{"compound": "trigonal Ga3 In1 N3 Sb1", "space_group": "P3m1, no. 156", "system": "(0001)-plane biaxial strain: -2.4%, cell clamped out of plane", "method": "rVV10", "calculated band gap [eV]": 0.00}
{"compound": "L10 PtHg", "method": "PET-OMat-S (machine-learned potential)", "formation energy from the elements [eV/atom]": 0.06}
{"compound": "Zn3PAs", "space_group": "Cmme", "system": "at 4 GPa", "method": "PET-OMAD-S (machine-learned potential)", "volume per atom [Å3/atom]": 17.9}
{"compound": "tetragonal ordered Pt3Sb0.5P0.5", "space_group": "I4mm, no. 107", "method": "PBEsol", "electronic density of states near the Fermi level (within about 0.2 eV) [states/eV per atom]": 0.397}
{"compound": "trigonal Au3 Bi2 P1 S6", "space_group": "P-3m1, no. 164", "method": "MACE-MPA-0 (machine-learned potential)", "formation energy from the elements [eV/atom]": 0.08}
{"compound": "B2 NiAl", "space_group": "Pm-3m", "method": "PBEsol", "electronic density of states near the Fermi level (within about 0.2 eV) [states/eV per atom]": 0.413, "⟨vF⟩ [10⁵ m/s]": 7.026, "Voigt–Reuss–Hill shear modulus [GPa]": 77.89, "isotropic Young's modulus in the Voigt–Reuss–Hill (VRH) scheme [GPa]": 203.3, "C11 [GPa]": 223.1, "C12 [GPa]": 149.4, "measured": "shear modulus = 71.5 GPa (polycrystal, 295 K), Young's modulus = 184 GPa (293 K), C11 = 204.6 GPa (single crystal), C12 = 143 GPa (B2, single crystal, 298 K)"}
{"compound": "rhombohedral germanium selenide", "space_group": "R3m, no. 160", "method": "r²SCAN", "volume per atom [Å3/atom]": 23.4, "measured": "GeSe (Pnma): volume = 22.91 Å³/atom (diffraction)"}
{"compound": "tetragonal silica", "space_group": "I4_1/amd, no. 141", "system": "(100)-plane biaxial strain: +4.5%, cell clamped out of plane", "method": "PBEsol", "avg. NN distance rNN [angstrom]": 1.785, "shortest Si–neighbor distance in the first coordination shell [angstrom]": 1.777, "longest Si–X distance (X = first-shell neighbor) [angstrom]": 1.872}
{"compound": "tetragonal ordered CsPbCl1.5Br1.5", "space_group": "P-4m2, no. 115", "method": "r²SCAN", "volume per atom [Å3/atom]": 39.3}
{"compound": "tetragonal BaTiO3", "space_group": "P4mm", "system": "-1% biaxial strain in the (001) plane", "method": "PBEsol", "volume per atom [Å3/atom]": 12.6, "measured": "unstrained BaTiO3 (P4mm): volume = 12.81 Å³/atom (298 K, diffraction)"}
{"compound": "monoclinic S4 Sn1 Ti1", "space_group": "C2/m, no. 12", "method": "PBE+D3(BJ)", "electronic density of states near the Fermi level (within about 0.4 eV) [states/eV per atom]": 0.205}
{"compound": "orthorhombic K1 La1 O6 Zr2", "space_group": "Pmm2, no. 25", "method": "PBEsol", "remark": "doubtful: it includes the strain energy of another functional's geometry", "formation energy from the elements [eV/atom]": -3.30}
{"compound": "FeMoPBi", "space_group": "P3m1", "system": "+3.38% shear strain between [0001] and [1-100]", "method": "PBE", "calculated band gap [eV]": 0.00}
{"compound": "trigonal Mo1 N2 Ti1", "space_group": "P3m1, no. 156", "system": "-1.5% (10-10) biaxial strain", "method": "PET-MAD-S 1.6 (machine-learned potential)", "volume per atom [Å3/atom]": 9.7}
{"compound": "R8 silicon", "method": "GFN1-xTB (tight binding)", "volume per atom [Å3/atom]": 19.9, "measured": "Si (Fd-3m): volume = 20.02 Å³/atom (diffraction)"}
{"compound": "SnSi2CGe2", "space_group": "Imm2", "method": "PBEsol", "volume per atom [Å3/atom]": 19.0}
{"compound": "orthorhombic ordered Ga0.5Al0.5Sb0.25As0.75", "space_group": "Amm2, no. 38", "system": "+1.5% strain along the [010] axis, no transverse cell relaxation", "method": "PBEsol", "avg. NN distance rNN [angstrom]": 2.493, "shortest Sb–neighbor distance in the first coordination shell [angstrom]": 2.593, "longest Sb–X distance (X = first-shell neighbor) [angstrom]": 2.610}
{"compound": "In5GaP6", "space_group": "P-4m2", "method": "PBEsol", "formation energy from the elements [eV/atom]": -0.22}
{"compound": "orthorhombic silver bismuth tetraiodide", "space_group": "Imma, no. 74", "system": "[100], [001] shear strain component = +1.5%", "method": "r²SCAN", "strain energy per atom [meV per atom]": 0.176, "shear stress σs [GPa]": 0.095}
{"compound": "SrTi2SnO6", "space_group": "P4/mmm", "system": "at 1.5 GPa", "method": "PBEsol", "volume per atom [Å3/atom]": 11.7}
{"compound": "monoclinic Mo2 Ta1 W2", "space_group": "C2/m, no. 12", "system": "+1.6% (001) biaxial strain", "method": "EAM (force field)", "volume per atom [Å3/atom]": 16.5}
{"compound": "monoclinic Co3 Ni2 Si10", "space_group": "C2/m, no. 12", "method": "LDA", "formation energy from the elements [eV/atom]": -0.60}
{"compound": "RhCo", "space_group": "Pm-3m", "method": "WC", "calculated band gap [eV]": 0.00}
{"compound": "naquite (iron monosilicide)", "system": "-0.8% (001) biaxial strain", "method": "PBEsol", "remark": "without LO-TO splitting", "top zone-centre optical mode [1/cm]": 491, "measured": "unstrained FeSi (cubic B20, P213): highest zone-centre phonon = 454 cm⁻¹ (single crystal, 4 K, far-infrared reflectivity)"}